Computed values

A sheet of GeBi2S2Te2 (+1.6% uniaxial strain in its plane, at right angles to a shortest lattice vector) was studied in hybrid DFT (HSE06), where its computed band gap equals 1.2 eV.
Within PET-OMat-S (machine-learned potential), Re2Co4TlGa in R-3m (remark: not the ground state) is found to have an elastic constant C44 of 48.10 GPa.
CePtIn in P-62m (+1% biaxial strain in the (0001) plane) was studied in DFT (LDA), where its lattice constant a equals 7.483 Å, its lattice constant c equals 3.980 Å, its density equals 11.62 g/cm³, its mean distance to the nearest neighbour equals 2.856 Å, its shortest distance from Pt to its first shell of neighbours equals 2.745 Å and its longest distance from Pt to its first shell of neighbours equals 3.081 Å. As measured, unstrained CePtIn (P-62m) has a = 7.653, c = 4.068 Å.
NaCl-type RbBr (at 0.5 GPa) was studied in DFT (r2SCAN), where its volume equals 40 Å³ per atom. In the lab, RbBr (Fm-3m) at ambient pressure shows a volume of 40.65 Å³/atom (diffraction).